Simulation summary

* cubic Y2O3, -1.2% isotropic strain within the (001) plane: MACE-MPA-0 (machine-learned potential) volume 15.1 A^3/atom [expt.: unstrained Y2O3 (Ia-3): volume 14.89 Å³/atom (diffraction)]
* Mn4CdO8 in C2/m: GGA-PBE average distance from the Cd site to its 6 nearest neighbors 2.383 Å
* MgCdSn2O6 in R3: GGA-PBE orientationally averaged effective hole mass (harmonic average) 2.226 m_0
* K2NaCl3 in P-3m1: GW (G0W0 from LDA) calculated direct gap Eg,dir 8.042 eV
* SrSnO3 in P63/mmc: GGA-PBEsol formation energy from the elements -2.03 eV per atom
* KLaTe2 in R-3m: WC calculated band gap 1.52 eV
* NiPd in R-3m: AM05 calculated band gap 0.00 eV
* γ′-WCo3: GGA-PBEsol bulk modulus 305 GPa
* K2As2SnS6 in P-3, +1.5% uniaxial strain along [11-20]: rev-vdW-DF2 energy difference ΔE with respect to the unstrained lattice 0.909 meV atom⁻¹, stress along the uniaxial loading direction (positive for tension) 0.803 GPa
* SnCO4 in C2, at 7.5 GPa: GGA-PBEsol volumetric mass density 5.486 g/cc, average nearest-neighbor distance ⟨dNN⟩ 1.592 Å, average distance from the Sn site to its 4 nearest neighbors 2.077 Å
* Ge2CO2 in I-4m2: PBE+D3(BJ) wavenumber of the lowest-lying optical phonon at the Brillouin zone centre (negative if imaginary) 161.5 1/cm, mean electronic dielectric constant ε∞ 5.024
* ScGaO3 in R32, R32 site ordering, fraction of unlike pairs = 12%: GGA-PBE (remark: doubtful: it includes the strain energy of another functional's geometry) energy relative to the R3c ordering -10.28 meV atom⁻¹
* ordered ZnS0.5Se0.5 in F-43m: GGA-PBE volumetric mass density 4.603 g/cc, average nearest-neighbor distance ⟨dNN⟩ 2.395 Å, lattice parameter a 11.18 Å
* TaVCN in Cm: GGA-PBE D(E) averaged from about 0.2 eV below to about 0.2 eV above EF 0.672 states/eV per atom, average vF 2.444 10⁵ m/s
* Li6SbAsO8 in P2: SevenNet-l3i5 (machine-learned potential) (remark: without LO-TO splitting) maximum zone-center phonon frequency (no LO-TO splitting) 702 1/cm
* Pt3Ge2 in Cmcm, -1.2% uniaxial strain along [010]: GGA-PBEsol lattice parameter a 3.478 Å, unit cell dimension b 12.03 Å, c-axis lattice parameter 7.625 Å, volumetric mass density 15.21 g/cc, average nearest-neighbor distance ⟨dNN⟩ 2.551 Å, shortest bond length from Pt to its first coordination sphere 2.526 Å
* AgCd2AlS4 in Pmn21, +3% biaxial strain in the (001) plane, other dimensions held: HSE06@PBE calculated band gap 2.47 eV
* alpha-LiAlO2: HSE06@PBE calculated direct gap Eg,dir 8.417 eV
* InF3 in R-3c, at a pressure of 15 GPa: AM05 (remark: without LO-TO splitting) maximum zone-center phonon frequency (no LO-TO splitting) 599 1/cm
* Mg3ZnTe4 in P-43m: GGA-PBE electron effective mass 0.16 m_0
* In3AlGa2Sb6 in P31m: PET-OMat-S (machine-learned potential) volume 33.3 A^3/atom
* MoFeGa in I4mm, +1.2% uniaxial strain along [001]: GGA-PBEsol (remark: doubtful) average strain perpendicular to the loading direction -0.502 %
* ScWAs2 in P-6m2, at a pressure of 7.5 GPa: GGA-PBEsol D(E) averaged from about 0.2 eV below to about 0.2 eV above EF 0.661 states/eV per atom
* Al2SnO5 in P-1: GGA-PBE lattice parameter a 5.830 Å, unit cell dimension b 7.566 Å, c-axis lattice parameter 8.487 Å, volumetric mass density 4.770 g/cc, average nearest-neighbor distance ⟨dNN⟩ 1.902 Å, shortest bond length from O to its first coordination sphere 1.871 Å